How well do first-principles methods describe C3H6NNaO4 (P21/c)?

Volume
- calculated, r²SCAN+rVV10: 8.46 Å³/atom
- experiment: 9.08 Å³/atom (293 K, diffraction)